Calculations on In3P2As in Imm2 with PET-MAD-S 1.6 (machine-learned potential) yield a ΔE relative to the Pmm2 configuration of -1.643 meV per atom.
Calculations on double perovskite Ba2ZnMoO6 with PBEsol yield a cell volume per atom of 13.1 Å3/atom.
Calculations on Ba3ZrHf2O9 in P4/mmm with MACE-MPA-0 (machine-learned potential) yield a shear modulus (VRH average) of 92.83 GPa, a modulus of elasticity (Hill average) of 232.4 GPa, a Voigt-Reuss-Hill Poisson ratio ν_VRH of 0.252, a polycrystalline longitudinal sound velocity of 6.156 km/s, a speed of sound (shear waves, polycrystal) of 3.546 km/s and a Debye temperature derived from elastic moduli of 474.7 K.
With vdW-DF-cx, we obtain for MgPbO2 in P4mm (remark: doubtful) a hole conductivity effective mass (directional harmonic mean) of 0.991 mₑ.
Calculations on NiZnSn2 in P-3m1 (-1% (11-20) biaxial strain) with PBEsol yield a cell volume per atom of 18.5 Å3/atom.
With PBEsol, we obtain for ordered PtGe0.125Si0.875 in Pm (-3% (100) biaxial strain) a longest Pt bond length in the first coordination shell of 3.043 angstrom and a strain perpendicular to the (100) plane of 3.594 %.
With SevenNet-0 (machine-learned potential), we obtain for Li2HgSiTe4 in I-42m a frequency of the lowest Γ-point optical mode (negative values denote imaginary frequencies) of 35.89 cm⁻¹.
With PBE, we obtain for Nb3W4Mo in Cmm2 (under biaxial strain of +2% in the (001) plane, other dimensions fixed) a DOS within ~0.2 eV of EF of 0.663 states/eV per atom, an energy difference ΔE with respect to the unstrained lattice of 21.18 meV per atom and a mean in-plane stress σ∥ (positive = tensile) of 10.09 GPa.
With PET-OMAD-S (machine-learned potential), we obtain for Hf4Zr3N7 in R-3m a cell volume per atom of 11.6 Å3/atom.
When Ge0.875Sn0.125 (alloy, diamond cubic, biaxially strained, Fd-3m) is measured, the highest zone-centre phonon is 291.1 cm⁻¹ (film, 300 K, Raman spectroscopy). Calculations on ordered Ge0.875Sn0.125 in P3m1 (under biaxial strain of +3% in the (0001) plane, other dimensions fixed) with GFN1-xTB (tight binding) (remark: without LO-TO splitting) yield a top zone-centre optical mode of 236 cm⁻¹.
With PET-MAD-S 1.6 (machine-learned potential), we obtain for ordered AgTa0.5Nb0.5O3 in R3 (+1.2% (0001) biaxial strain) an energy difference ΔE with respect to the unstrained lattice of 2.670 meV per atom and a mean in-plane stress σ∥ (positive = tensile) of 2.877 GPa.
With LDA, we obtain for Cu4In3GaO8 in P2/m (+3% uniaxial strain along [100], other dimensions held) a theoretical direct gap Eg,dir of 0.237 eV.
Calculations on SnSi2O6 in C222 (pressure: 5 GPa) with r²SCAN yield a cell volume per atom of 15.2 Å3/atom.
Calculations on TiPdGe in P-62m ([11-20] axis strained uniaxially by -3%) with vdW-DF-cx yield a DOS within ~0.2 eV of EF of 0.503 states/eV per atom.
Calculations on Zr2Ni2ZnGe in Amm2 ([010] axis strained uniaxially by -2%) with MACE-MPA-0 (machine-learned potential) yield a cell volume per atom of 15.2 Å3/atom.
Calculations on ordered MgSe0.25Te0.75 in P3m1 (-1% (0001) biaxial strain) with LDA yield a frequency of the lowest Γ-point optical mode (negative values denote imaginary frequencies) of 28.35 cm⁻¹ and a ⟨ε∞⟩ of 5.484.
With PBEsol, we obtain for indium niobate (InNbO4) in P-4m2 (pressure: 4 GPa) a hole conductivity effective mass (directional harmonic mean) of 1.516 mₑ.
Calculations on Lu2Ni12P7 in P-6 (+4.5% (0001) biaxial strain) with PW91 yield a DOS within ~0.4 eV of EF of 0.564 states/eV per atom.
Calculations on ZnSbAsO in P4/nmm (pressure: 3 GPa) with MACE-MPA-0 (machine-learned potential) yield a cell volume per atom of 17.0 Å3/atom.
With PBE, we obtain for In2Al4AsPSb4 in P3m1 a unit cell dimension a of 4.352 angstrom, a lattice parameter c of 21.47 angstrom, a density of 4.388 g/cc, a mean nearest-neighbour (NN) spacing of 2.619 angstrom, a shortest As–neighbor distance in the first coordination shell of 2.606 angstrom and a longest As bond length in the first coordination shell of 2.676 angstrom.
Calculations on TiSnS4 in Pc (+2.4% (001) biaxial strain) with LDA yield a theoretical VBM–CBM gap of 0.00 eV.
With PBE, we obtain for ReCu in P4/mmm an elastic modulus C44 of 129.2 GPa.
With RPBE, we obtain for Fe3RhN in Pm-3m a cell volume per atom of 11.8 Å3/atom.
In the lab, CuScO2 (3-layer polytype, R-3m) shows an optical gap of 3.88 eV (powder, UV-vis absorption spectra). Calculations on 2H-copper scandium oxide with HSE06 yield a theoretical direct gap Eg,dir of 3.765 eV.
Calculations on AuInSe2 in P3m1 with PBE+D3(BJ) yield a DOS within ~0.2 eV of EF of 0.190 states/eV per atom.
Experimentally, unstrained FeI3O9 (P63) has an ordered moment of 4.08 μB (for Fe, 1.6 K, neutron powder diffraction). With optB88-vdW, we obtain for FeI3O9 in P6_3 ([0001] axis strained uniaxially by +2.4%) (remark: not the ground state; doubtful) a max. atomic spin moment ms of 3.922 μB.
With HSE06+D4, we obtain for ordered GaP0.75Sb0.25 in R3m (with the lattice vectors of In4P3Sb) a theoretical VBM–CBM gap of 0.00 eV.
Calculations on WV2 in Fd-3m with PET-OMAD-S (machine-learned potential) yield a K0 of 230 GPa.
Calculations on LaPdFeGe2 in F222 with PET-OMat-S (machine-learned potential) yield a shear modulus (VRH average) of 38.89 GPa, a modulus of elasticity (Hill average) of 101.1 GPa, a Voigt-Reuss-Hill Poisson ratio ν_VRH of 0.300, a polycrystalline longitudinal sound velocity of 4.185 km/s, a speed of sound (shear waves, polycrystal) of 2.236 km/s and a Debye temperature derived from elastic moduli of 278.4 K.
With optB88-vdW, we obtain for SiSSe in P3m1 a K0 of 43 GPa.
Calculations on HfZrTi2O8 in C222 with PW91 (remark: doubtful) yield a CBM effective mass of 0.77 mₑ.
In experiments on unstrained La2O3 (Ia-3), the volume is 18.62 Å³/atom (diffraction). Calculations on hexagonal lanthana in P-3m1 (+0.8% (0001) biaxial strain) with PBEsol yield a cell volume per atom of 16.0 Å3/atom.